DFT results

When niobium monoxide (NbO) (Pm-3m, No. 221) is calculated with a learned potential, quasi-harmonic to first order, on a structure that the potential relaxed and DFT didn't, the orientationally averaged coefficient of linear thermal expansion α at room temperature from a machine-learned interatomic potential is 4.8 ppm/K, the mean α_L (ML potential, 300–1000 K) is 5.8 ppm/K, the MLIP-predicted mode-averaged Gruneisen parameter at room temperature is 1.42, the α_V K_T (300 K, ML potential) is 3.75 MPa/K, the axial thermal expansivity along a at room temperature using a machine-learned force field is 4.8 ppm/K and the α_b (300 K, MLIP) is 4.8 ppm/K. In the lab, it shows a linear thermal expansion coefficient of 4.8 10⁻⁶/K (295 to 1123 K, quoted in a table).
We ran a learned potential, quasi-harmonic to first order, on a structure that the potential relaxed and DFT didn't on Ag2ZrTeO6 (R-3, No. 148) and found that its orientationally averaged coefficient of linear thermal expansion α at room temperature from a machine-learned interatomic potential is 7.8 ppm/K, its mean α_L (ML potential, 300–1000 K) is 9.0 ppm/K, its MLIP-predicted mode-averaged Gruneisen parameter at room temperature is 1.57, its α_V K_T (300 K, ML potential) is 4.26 MPa/K, its axial thermal expansivity along a at room temperature using a machine-learned force field is 8.5 ppm/K and its α_b (300 K, MLIP) is 8.5 ppm/K.
When DyCoB4 (Pbam, No. 55) is calculated with a learned potential, quasi-harmonic to first order, on a structure that the potential relaxed and DFT didn't, the orientationally averaged coefficient of linear thermal expansion α at room temperature from a machine-learned interatomic potential is 6.7 ppm/K, the mean α_L (ML potential, 300–1000 K) is 8.6 ppm/K, the MLIP-predicted mode-averaged Gruneisen parameter at room temperature is 1.41, the α_V K_T (300 K, ML potential) is 4.09 MPa/K, the axial thermal expansivity along a at room temperature using a machine-learned force field is 4.7 ppm/K and the α_b (300 K, MLIP) is 4.7 ppm/K.
We ran a learned potential, quasi-harmonic to first order, on a structure that the potential relaxed and DFT didn't on Tb2Rh4Ga3 (Cmce, No. 64) and found that its orientationally averaged coefficient of linear thermal expansion α at room temperature from a machine-learned interatomic potential is 10.0 ppm/K, its mean α_L (ML potential, 300–1000 K) is 10.4 ppm/K, its MLIP-predicted mode-averaged Gruneisen parameter at room temperature is 1.84, its α_V K_T (300 K, ML potential) is 4.32 MPa/K, its axial thermal expansivity along a at room temperature using a machine-learned force field is 14.9 ppm/K and its α_b (300 K, MLIP) is 11.3 ppm/K.